Benchmark for okayamalite (Ca2B2SiO7)

Lattice constant c. Calculations give 4.818 Å with r2SCAN and 4.817 Å with HSE06. Measurements give 4.818 Å (diffraction).

Volume. Calculations give 10.04 Å³/atom with r2SCANh, 10.1 Å³/atom with r2SCAN, 10.46 Å³/atom with MACE-MPA-0 (machine-learned potential), 10.42 Å³/atom with SevenNet-0 (machine-learned potential), 10.07 Å³/atom with PBEsol, 10.03 Å³/atom with r2SCAN+D4, 10.11 Å³/atom with HSE06, 10.07 Å³/atom with PET-OMAD-S (machine-learned potential) and 10.02 Å³/atom with r2SCAN+rVV10. Experiment gives 10.19 Å³/atom (diffraction).

Lattice constant a. Calculations give 7.096 Å with HSE06 and 7.114 Å with r2SCAN. In the lab it is 7.125 Å (diffraction).